First-principles data

formula; space group; system; experimental value; theory; remark; result
A-La2O3; -; -; -; DFT-PBEsol; doubtful; orientationally averaged effective hole mass (harmonic average) 1.637 m_0
hexagonal TiMoN2; P-6m2, No. 187; -; -; DFT-PBE; -; mean atomic volume 10 Å³ per atom
orthorhombic HfZrNiGe4; Cmcm, No. 63; -; -; DFT-PBE; -; "unit cell dimension a 3.818 Å; cell parameter along the b axis 32.98 Å; unit-cell edge length c 3.803 Å"
trigonal NbZr2O6; P-3m1, No. 164; -; -; DFT-r2SCAN; -; ΔEf -3.3 eV per atom
tetragonal CoPt2Si6; I4/mmm, No. 139; -; -; DFT-PBE; -; density of states within about 0.2 eV of the Fermi energy 0.167 states/eV per atom
Ge2Bi3SbTe8; -; atomically thin sheet; -; DFT-PBEsol; -; ionization potential 5.1 eV
trigonal ReMoS2Te2; P3m1, No. 156; biaxial ε∥ = +1.6%, (0001) plane; -; SCAN; -; density of states within about 0.2 eV of the Fermi energy 0.434 states/eV per atom
cubic HfSiO4; F-43m, No. 216; -; -; GW (G0W0@LDA); -; theoretical smallest direct gap 7.346 eV
Ba2ZnAsBi; Ima2; -; -; MACE-MPA-0 (machine-learned potential); -; ΔEf -0.8 eV per atom
triclinic KNaGa2O4; P1, No. 1; -; -; DFT-PBEsol; -; ΔEf -1.8 eV per atom
rock-salt InAs; Fm-3m, No. 225; -; -; GFN1-xTB (tight binding); -; "c11 297.6 GPa; c12 -8.86 GPa; c44 -5.80 GPa"
Si2CO6; C2; -; -; SevenNet-l3i5 (machine-learned potential); -; lowest optical phonon frequency at Γ (imaginary shown as negative) 122.4 cm⁻¹
orthorhombic SrCaTi2O6; Cmcm, No. 63; biaxial ε∥ = +2%, (001) plane; -; CHGNet 0.3.0+D3(BJ) (machine-learned potential); -; mean atomic volume 12 Å³ per atom
tetragonal SrSc2PbO6; P4/mmm, No. 123; under an applied pressure of 2 GPa; -; DFT (LDA); -; density of states within about 0.2 eV of the Fermi energy 0.971 states/eV per atom
hexagonal Rb2ThF6; P-62m, No. 189; -; -; SevenNet-0 (machine-learned potential); -; compression modulus 41 GPa
rhombohedral Rb4Au7Sn2; R-3m, No. 166; biaxial ε∥ = +2.25%, (11-20) plane; unstrained Rb4Au7Sn2 (R-3m): volume = 29.88 Å³/atom (diffraction); DFT-PBE; -; mean atomic volume 32 Å³ per atom